DFT results

## half-Heusler BiNiY, -1% isotropic strain within the (001) plane
r2SCAN meta-GGA results
theoretical direct gap Eg,dir: 0.967 eV

## CaMgV2O7 (calcium magnesium vanadium oxide) [C2, No. 5]
HSE06 hybrid DFT results
theoretical direct gap Eg,dir: 4.888 eV
G_VRH: 26.04 GPa
Young's modulus (Voigt–Reuss–Hill average): 71.03 GPa
isotropic Poisson ratio (VRH): 0.364
longitudinal acoustic velocity (polycrystalline average): 6.194 km s⁻¹
vt (polycrystal): 2.867 km s⁻¹

## rutile stannic oxide
evGW@r2SCAN results
remark: doubtful: differences from other cells or methods may come from unequal k-meshes, smearings or other settings
theoretical direct gap Eg,dir: 3.599 eV
experiment: band gap = 3.3 eV (powder, diffuse-reflectance absorption edge)

## GeN2Na2 [C2/m, No. 12]
r2SCAN meta-GGA results
theoretical direct gap Eg,dir: 1.024 eV

## AsH4K [C2, No. 5]
HSE06 hybrid DFT results
theoretical direct gap Eg,dir: 3.350 eV
hole effective mass (harmonic mean over directions): 0.451 m_e

## antipolar orthorhombic zirconium dioxide, +4.5% shear deformation between [010] and [001]
evGW@r2SCAN results
theoretical direct gap Eg,dir: 5.777 eV
experiment: unstrained ZrO2 (monoclinic, P21/c): smallest direct gap = 5.3 eV (electron energy loss spectroscopy)

## Al4AsBP4 [R3m, No. 160]
DFT (PBEsol) results
theoretical direct gap Eg,dir: 0.643 eV

## Be3Cd3Se2Te4 [Cm, No. 8]
HSE06 hybrid DFT results
theoretical direct gap Eg,dir: 2.168 eV

## Cl5Na2SbY2 [I4/mmm, No. 139], P = 1 GPa
HSE06+D3(BJ) results
theoretical direct gap Eg,dir: 0.748 eV

## Hg5Se5TeZn [P3, No. 143]
r2SCAN50 results
theoretical direct gap Eg,dir: 2.410 eV

## AgFPbSe [P4/nmm, No. 129]
HSE06 hybrid DFT results
theoretical direct gap Eg,dir: 2.489 eV
hole effective mass (harmonic mean over directions): 0.518 m_e

## Ba2MgF6 (barium magnesium fluoride) [I4/mmm, No. 139]
HSEsol results
theoretical direct gap Eg,dir: 8.987 eV

## strontium plumbate [Imma, No. 74]
HSEsol results
theoretical direct gap Eg,dir: 1.201 eV
experiment: SrPbO3 (Pnma): band gap = 1.76 eV (optical)

## WCl6 [R-3], +2.25% shear strain between [1-100] and [11-20]
N12-SX results
theoretical direct gap Eg,dir: 2.956 eV

## silver thiogallate [P-4m2, No. 115]
HSE06 hybrid DFT results
theoretical direct gap Eg,dir: 1.841 eV
experiment: AgGaS2 (I-42d): band gap = 2.73 eV (direct)

## F2H18N2PdSn6 [C2/m, No. 12]
GW (G0W0 from PBE) results
theoretical direct gap Eg,dir: 3.847 eV